Computed values

Calculations on ScTaO4 in I4_1/amd with HSE06 yield a calculated E_g (direct) of 5.621 eV.
Calculations on InAl2As2Bi in P3m1 (on the lattice of InAl2As2Sb) with PBEsol0 yield a calculated E_g (direct) of 0.993 eV.
With r²SCAN, we obtain for ZnO in F-43m (+4.5% uniaxial strain along [001]) a calculated E_g (direct) of 1.055 eV. In the lab, unstrained ZnO (zinc blende, F-43m) shows a band gap of 3.27 eV.
With HISS, we obtain for HfZrNiS4 in Cm (+2% biaxial strain in the (001) plane, other dimensions held) a calculated E_g (direct) of 1.317 eV, an E(ε) − E(0) of 8.306 meV per atom and a ⟨σ_∥⟩ (tension positive) of 3.284 GPa.
Calculations on LaCuSe2 in R-3m with r²SCAN yield a calculated E_g (direct) of 2.487 eV.
Calculations on LiH2I in P2_1/m with DD-r2SCANH yield a calculated E_g (direct) of 7.415 eV.
With r²SCAN, we obtain for Al5PSb4 in I-4 (on the lattice of Ga5PSb4) a calculated E_g (direct) of 1.842 eV.
With HSE06, we obtain for ordered Cd0.5Zn0.5Se0.5Te0.5 in P3m1 a calculated E_g (direct) of 1.091 eV.
With HSE06, we obtain for wolframite InNbO4 a calculated E_g (direct) of 4.948 eV.
Calculations on ordered BeSnP0.5As1.5 in C2 with LDA yield a calculated E_g (direct) of 0.865 eV.
Calculations on CsKS in P4/nmm with GW (G₀W₀@PBEsol) yield a calculated E_g (direct) of 3.944 eV.
Calculations on TlTeH in P-1 (-0.8% biaxial strain in the (100) plane) with B3LYP (remark: doubtful) yield a calculated E_g (direct) of 1.036 eV.
With rVV10, we obtain for ScFClI in R3m a calculated E_g (direct) of 1.455 eV.
With HSE06, we obtain for InPS3Se in P1 a calculated E_g (direct) of 3.313 eV.
With HSE06, we obtain for InGaMgO4 in R3m a calculated E_g (direct) of 3.880 eV.
With SOGGA11-X, we obtain for Sr2HfPtO6 in C2/m (+3% biaxial strain in the (001) plane, other dimensions held) a calculated E_g (direct) of 5.630 eV.
With HISS, we obtain for ordered Na2AuP0.5Sb0.5 in Amm2 a calculated E_g (direct) of 0.893 eV.
With DD-r2SCANH, we obtain for Pb3CdS2Se2 in R3m (+1.2% shear strain between [11-20] and [1-100]) a calculated E_g (direct) of 1.121 eV.
Calculations on SiO2 in I-42d with HSE06 yield a calculated E_g (direct) of 7.720 eV. Experimentally, SiO2 (P42/mnm) has an optical gap of 8.75 eV (single crystal, 290 K, optical absorption threshold).
Calculations on Cs2SrMg2S4 in C2/m (-1.6% biaxial strain in the (001) plane) with PBEsol+D3(BJ) yield a calculated E_g (direct) of 2.947 eV.
With PBEsol, we obtain for PbHgSTe in Pmm2 (remark: doubtful: it relaxed to a cell whose proportions differ from the given one's by over 8%) a calculated E_g (direct) of 0.907 eV.
With r²SCAN, we obtain for Zr2N2Se in P6_3/mmc (+1% biaxial strain in the (0001) plane, other dimensions held) a calculated E_g (direct) of 1.812 eV.
With HSE06, we obtain for Sr2GaTaO6 in C2/m (on the lattice of Sr2InTaO6) a calculated E_g (direct) of 5.431 eV.
With MS1, we obtain for SnO2 in Pa-3 (on the lattice of PbO2) (remark: doubtful: the gap is so narrow that the bands may be crossed or inverted) a calculated E_g (direct) of 0.129 eV. Experiment gives unstrained SnO2 (P42/mnm) a band gap of 3.6 eV (300 K, optical).
Calculations on ordered In0.25Al0.75P0.75As0.25 in Amm2 with HSE06 yield a calculated E_g (direct) of 1.809 eV.
Calculations on Ca3AsBrCl2 in P4/mmm (on the lattice of Ca3SbBrCl2) with HSE06 yield a calculated E_g (direct) of 2.820 eV.
With CAM-B3LYP, we obtain for KNa2TlBrCl3 in Pm a calculated E_g (direct) of 7.440 eV.
Calculations on Ta2O5 in Cmmm (+2% biaxial strain in the (001) plane) with HSE06 yield a calculated E_g (direct) of 4.228 eV. In the lab, unstrained Ta2O5 (Amm2) shows a band gap of 4.0 eV (powder, diffuse reflectance).
Calculations on rock-salt MgSe in Fm-3m (+1.8% shear strain between [110] and [001]) with GLLB-SC yield a calculated E_g (direct) of 4.484 eV. Experiment gives unstrained MgSe (zinc blende, F-43m) a band gap of 4.05 eV (300 K).
Calculations on NaGeAs in R3m with HSE06 yield a calculated E_g (direct) of 1.194 eV.
With HSE06, we obtain for ordered In0.5Ga0.5As in Cm (+1.5% biaxial strain in the (001) plane, other dimensions held) a calculated E_g (direct) of 0.491 eV. In the lab, In0.5Ga0.5As (alloy, F-43m) shows a band gap of 0.72 eV (polycrystal, 300 K, direct, n = 5e16 to 2.5e18 cm-3, photoconductivity).
With LDA, we obtain for Li4SrSb2 in R-3m a calculated E_g (direct) of 1.401 eV.